First-principles data

Task: estimate the DFT-r2SCAN result for a (110) slab of BeCaO2 (No. 122).
Answer: γ_surf 0.64 J/m²

Task: estimate the r²SCAN+rVV10 result for the (101) surface of GaSbO4 (P-421m).
Answer: γ_surf 1.60 J/m²

Task: estimate the r²SCAN+U result for CuO (P3221).
Answer: rigidity modulus 47 GPa and Young's modulus 128 GPa
In experiments on CuO (C2/c), the shear modulus is 47 GPa (polycrystal, measured elastic data extrapolated to full density) and the Young's modulus is 125 GPa (polycrystal, measured elastic data extrapolated to full density).

Task: estimate the G₀W₀@r²SCAN result for Ge3Te4 (No. 166) (start: r²SCAN).
Answer: G0W0 electron lifetime at 2 eV 17.1 fs, electron IMFP at 2 eV (G0W0) 9.5 nm, G0W0 quasiparticle lifetime of holes 2 eV below the Fermi level 4.4 fs, G0W0 hole inelastic mean free path at 2 eV 3.1 nm and electron IMFP at 5 eV (G0W0) 1.8 nm

Q: What does G₀W₀@r²SCAN, before the exciton give for IO6Si3 (No. 166)?
A: The calculated G0W0 band gap without excitonic effects is 5.00 eV.

Task: estimate the DFT-r2SCAN result for the (310) surface of Si4ON4 (Pmc21).
Answer: γ_surf 2.17 J/m²

Task: estimate the DD-r²SCANH with spin-orbit coupling result for BaTe2O4F2·H2O (No. 15).
Answer: calculated band-gap energy 6.56 eV

Q: What does a thermal average over PBEsol's bands (fitted to HSE06's) give for B2AsP (I-42d) (carriers: electrons)?
A: The n-type conductivity effective mass from HSE06 bands is 0.306 m0.

Task: estimate the DFT-r2SCAN result for GeLi (No. 10).
Answer: B_0 49 GPa

Task: estimate the Meep, on r²SCAN result for WRe3Co (Amm2) (gap: HSE06, wavelength: 365, period: 100, width: 30, height: 150).
Answer: WGP extinction ratio at 365 nm 41.3 dB and WGP transmission T (λ = 365 nm) 64 %

Task: estimate the DFT-r2SCAN result for AgSbTe4Zn (No. 82).
Answer: rigidity modulus 12 GPa and Young's modulus 31 GPa

Q: What does r²SCAN+rVV10 give for BaCu2SiTe4 (Cc)?
A: The formation energy per atom is -0.59 eV atom⁻¹.